Computed values

TaW2N3 in R32, on the lattice of TaNb2N3
functional: LDA
D(E) averaged from about 0.2 eV below to about 0.2 eV above E_F: 0.459 states/eV per atom

ZrHfRu in #107
functional: PET-OMat-S (machine-learned potential)
K_0: 142 GPa

CsCl-type FeSi, at a pressure of 3 GPa
functional: r2SCAN
elastic modulus C44: 119.5 GPa
ν_VRH: 0.290
polycrystalline P-wave velocity: 8.227 km/s
polycrystalline shear wave velocity: 4.472 km/s
Debye temperature (elastic): 688.5 K
experimental value: FeSi (B20, P213) at ambient pressure: Debye temperature = 680 K (from elastic constants)

BaIn2O4 in #141
functional: r²SCAN+D3(BJ)-ATM
lowest optical phonon frequency at Γ (imaginary shown as negative): 99.01 cm-1
average high-frequency dielectric constant: 4.017
long-wavelength refractive index n_∞ averaged over polarisation directions: 2.004
birefringence (n_e − n_o): 0.000

CsO4Br in #216
functional: LDA
enthalpy of formation: -0.68 eV atom⁻¹

Lu2TaBiO8 in #5
functional: PBEsol
lowest optical phonon frequency at Γ (imaginary shown as negative): 83.98 cm-1
average high-frequency dielectric constant: 5.836
long-wavelength refractive index n_∞ averaged over polarisation directions: 2.416

Ga2SiS in I-42d
functional: HSE06
volume: 21.7 Å³/atom

MgSO4 in #82, uniaxial strain ε = +1% along [001]
functional: PBEsol
remark: without LO-TO splitting
maximum zone-center phonon frequency (no LO-TO splitting): 1111 cm-1
experimental value: unstrained MgSO4 (Pnma): highest zone-centre phonon = 1256 cm⁻¹ (powder, Raman spectroscopy)

Sr2ScAuO6 in #225
functional: r²SCAN+D3(BJ)
enthalpy of formation: -2.37 eV atom⁻¹

Mg2Al2Se3Te2 in #164
functional: PBEsol+D3(BJ)
lowest optical phonon frequency at Γ (imaginary shown as negative): 36.28 cm-1

BaSbAsO6 in #149, at a pressure of 8 GPa
functional: r2SCAN
lowest optical phonon frequency at Γ (imaginary shown as negative): 113.6 cm-1

o-HfO2 in #29, -1% (100) biaxial strain
functional: PBEsol
computed minimum direct energy gap: 4.547 eV
experimental value: unstrained HfO2 (monoclinic, P21/c): smallest direct gap = 5.61 eV (powder, 300 K, diffuse reflectance)